CsTmZnTe3 (Cmcm): calculated and measured properties

Density
- calculated, r2SCAN+rVV10: 5.95 g/cm³
- calculated, GGA-PBE: 5.61 g/cm³
- calculated, r²SCAN: 5.73 g/cm³
- experiment: 5.955 g/cm³ (orthorhombic, 153 K, calculated from X-ray cell)

Volume
- calculated, r2SCAN+rVV10: 34.89 Å³/atom
- calculated, DFT-LDA: 32.65 Å³/atom
- calculated, r2SCAN0: 36.02 Å³/atom
- calculated, HSE: 36.54 Å³/atom
- calculated, vdW-DF3-opt2: 34.6 Å³/atom
- calculated, PBE0: 36.46 Å³/atom
- calculated, r²SCAN: 36.19 Å³/atom
- calculated, r2SCANh: 36.14 Å³/atom
- calculated, r2SCAN+D3: 35.03 Å³/atom
- calculated, B3LYP: 38.99 Å³/atom
- calculated, GGA-PBE: 37.01 Å³/atom
- calculated, HSE06+D3: 33.13 Å³/atom
- calculated, optB88-vdW: 35.44 Å³/atom
- calculated, GGA-PBEsol: 34.36 Å³/atom
- experiment: 34.86 Å³/atom (153 K, diffraction)